First-principles data

We ran GGA-PBEsol on the Al3As2Bi(100) surface (I-4m2) (thickness t = 8.3 Å) and found that its E_vac − E_VBM is 4.59 eV. When Al_Si (next to 1 Mo, 5 Pt and 2 Si) in Pt2MoSi3 (Pmc2_1) (on 1 of 12 sublattice sites) is calculated with r2SCAN+SOC, the near-Fermi-level density of states (DOS, window half-width ≈ 0.4 eV) is 0.186 states/eV per atom. We ran PW91 on the (100) surface of In2GaAs3 (Imm2) (8.4 Å film) and found that its electron affinity is 3.98 eV. When B20 RuGe is calculated with SevenNet-0 (machine-learned potential), the atomic volume is 14.7 Å³ per atom. When the WTl2Cl6(111) surface (Fm-3m) (thickness t = 17.4 Å) is calculated with GGA-PBE, the vacuum work function is 4.47 eV. When a 2D slab of PbI2 (P6_3mc) (1L) is calculated with RPBE+D3, the computed minimum vertical band gap is 3.060 eV. Measurements on bulk PbI2 (4-layer polytype, P63mc) find a band gap of 2.54 eV (1.5 K). We ran LAK on PtPdGe2 (Pmn2_1) and found that its computed VBM–CBM gap is 0.00 eV. We ran GGA-PBE on the AlSc4N5(100) surface (C2/m) (thickness t = 18.0 Å) (remark: doubtful: it includes the strain energy of another functional's geometry) and found that its surface energy σ is 3.43 J/m². When Zn3Hg2TeS2Se2 (Pm) is calculated with PET-OMat-S (machine-learned potential), the Γ-point frequency of the computational cell's topmost phonon branch is 292.6 cm⁻¹ and the enthalpy of mixing ΔH_mix from the R3m end members Hg2Zn3S3Se2 and Hg2Zn3Te3Se2 is 13.27 meV per atom. When Sb_Se⁰ (3-fold site) in Sb2Se2Te (R3m) (35-atom simulation cell) is calculated with PBE+D3(BJ), the average nearest-neighbor outward relaxation at the defect site is -0.040 Å and the maximum host-atom displacement is 0.080 Å. When Na6Mn2C2AsPO14 (Pm) is calculated with GGA-PBEsol, the CBM effective mass is 0.56 m_e. When the ZnBaAsF(100) surface (P4/nmm) (thickness t = 6.3 Å) is calculated with PBE+D3(BJ), the electron affinity is 2.81 eV. When a (0001) thin film of Cu3AgO2 (thickness: approx. 12 Å, indexing: ordered cell) is calculated with DFT-LDA, the electron affinity is 4.96 eV. We ran r2SCAN+D3(BJ)-ATM on the BSbO4(110) surface (I4_1/amd) (thickness t = 8.9 Å) and found that its surface energy σ is 1.54 J/m². We ran GGA-PBEsol on the Ti2N2O(010) surface (Cmc2_1) (thickness t = 12.0 Å) and found that its mean nearest-neighbour distance is 1.820 Å, its geometric slab thickness excluding atomic radii is 11.69 Å and its shortest interatomic contact is 1.752 Å. When Pd6Si2Ge (P-6) is calculated with PET-OMat-S (machine-learned potential), the heat of formation is -0.65 eV/atom. When Pd_Pt (next to 3 Co, 3 Ir and 6 Pt) in Pt3Co2Ir (P-3m1) (doped with 16.7% palladium) is calculated with GGA-PBEsol, the lattice constant a is 2.689 Å, the c is 12.96 Å, the mean dopant–neighbour distance over the 12 closest atoms is 2.676 Å and the ΔV/V (per-atom volumes) is -0.365 %. When the Fe2AsI(11-20) surface (P-6m2) (thickness t = 5.6 Å) is calculated with GGA-PBEsol, the surface energy σ is 0.52 J/m². When AlGa2PAs2 (P3m1) is calculated with PET-OMAD-S (machine-learned potential), the bulk modulus is 69 GPa. We ran GFN1-xTB (tight binding) on Al3GaIn2P6 (Cm) and found that its shear modulus (VRH average) is 32.81 GPa, its E_Hill is 85.07 GPa, its Γ-point frequency of the computational cell's topmost phonon branch is 376.1 cm⁻¹ and its enthalpy of mixing ΔH_mix from the R3m end members GaAlP2 and InAlP2 is -36.34 meV per atom. We ran GGA-PBE on Bi2O2Te (I4/mmm) and found that its D(EF) is 0.028 states/eV per atom. When a (110) film of SiS2 (about 10 Å thick, with Te for the outermost S) is calculated with GGA-PBE, the electron affinity is 4.15 eV. We ran HSE06 hybrid DFT on the (001) surface plane of rutile (TiO2) (thickness t = 7.4 Å) and found that its E_vac − E_VBM is 6.65 eV. Experiment gives it an ionisation energy of 7.36 eV (single crystal, (001) face, photoelectron spectroscopy). We ran DFT-LDA on Ca2BaSb2 (P-3m1) and found that its lattice constant a is 5.092 Å and its c is 8.139 Å.